Task: estimate the PBE+D3(BJ) result for TiPt3SSe7 (P3m1) (+2.4% biaxial strain in the (11-20) plane, other dimensions held).
Answer: largest atomic spin magnetic moment 0.082 μ_B, total energy per atom referenced to zero strain 8.980 meV/atom and average in-plane stress (tensile positive) 2.793 GPa

Q: What does HSE06 give for monoclinic Fe3Se4 (FM)?
A: The largest atomic spin magnetic moment is 3.146 μ_B.
Experiment gives Fe3Se4 (monoclinic Cr3S4 type, C2/m) an ordered moment of 2.27 μB (powder, for Fe, 4.2 K, neutron diffraction).

Task: estimate the r2SCAN result for NaBiV2O6 (P1).
Answer: largest atomic spin magnetic moment 0.920 μ_B

Task: estimate the LDA (VWN) result for NiBr2 (R-3m).
Answer: largest atomic spin magnetic moment 1.338 μ_B
When it is measured, the ordered moment is 2 μB (for Ni).

Q: What does r2SCAN give for Na2Fe3TaO8 (C2/m)?
A: The largest atomic spin magnetic moment is 4.120 μ_B.

Q: What does r2SCAN give for WVSe4 (P-6m2)?
A: The largest atomic spin magnetic moment is 1.073 μ_B.

Task: estimate the PBE result for MnSe (I-4m2).
Answer: largest atomic spin magnetic moment 4.118 μ_B

Q: What does r2SCAN give for PtCrO3 (R-3)?
A: The largest atomic spin magnetic moment is 2.970 μ_B.

Task: estimate the r2SCAN result for NbW3CrN5 (P3m1) (remark: doubtful).
Answer: largest atomic spin magnetic moment 1.752 μ_B

Task: estimate the HSE06 result for ilmenite TiFeO3.
Answer: largest atomic spin magnetic moment 3.680 μ_B
Experimentally, it has an ordered moment of 4 μB (ilmenite, for Fe).

Task: estimate the PBE+U result for K2V8O17 (C2/m).
Answer: largest atomic spin magnetic moment 1.230 μ_B

Q: What does PBE+U give for Mn2V2Ta2O9 (P-3c1)?
A: The largest atomic spin magnetic moment is 4.590 μ_B.

Q: What does PBE+U give for CuSb2VO6 (P21/c)?
A: The largest atomic spin magnetic moment is 0.000 μ_B.

Task: estimate the TPSS result for a sheet of NiI2.
Answer: largest atomic spin magnetic moment 1.299 μ_B

Task: estimate the PBE+U result for NaMnF5 (C2/c).
Answer: largest atomic spin magnetic moment 2.900 μ_B

Task: estimate the HSE03 result for Li2FeTe2 (P-4m2) (remark: not the ground state).
Answer: largest atomic spin magnetic moment 3.587 μ_B

Q: What does r2SCAN give for NaVS2 (P-3m1)?
A: The largest atomic spin magnetic moment is 1.762 μ_B.

Q: What does PBE+U give for CoTiO3 (R-3)?
A: The largest atomic spin magnetic moment is 2.663 μ_B.
In experiments on it, the ordered moment is 3.08 μB (for Co, at 1.5 K, by neutron diffraction, on a powder).

Task: estimate the HSE06 result for NiO (Fm-3m) (remark: not the ground state; doubtful).
Answer: largest atomic spin magnetic moment 1.730 μ_B
Experiment gives it an ordered moment of 1.77 μB (for Ni).

Q: What does RPBE give for Mn2NiO3 (P-3m1)?
A: The largest atomic spin magnetic moment is 4.366 μ_B.

Q: What does optB88-vdW give for K2CoI4 (P21/m) (under biaxial strain of +1.6% in the (001) plane, other dimensions fixed)?
A: The largest atomic spin magnetic moment is 2.335 μ_B.

Task: estimate the optB88-vdW result for MnPS3 (C2/m) (ε_biax = +0.8% in the (001) plane).
Answer: largest atomic spin magnetic moment 4.252 μ_B, total energy per atom referenced to zero strain 1.079 meV/atom and average in-plane stress (tensile positive) 1.035 GPa
In the lab, unstrained MnPS3 (monoclinic layered, antiferromagnetic, C2/m) shows an ordered moment of 4.43 μB (for Mn, neutron powder diffraction).

Task: estimate the LDA result for LiCoNbO4 (P4322).
Answer: largest atomic spin magnetic moment 2.470 μ_B

Task: estimate the r2SCAN result for Li2NbOsO6 (R3) (-1.6% biaxial strain in the (0001) plane).
Answer: largest atomic spin magnetic moment 2.078 μ_B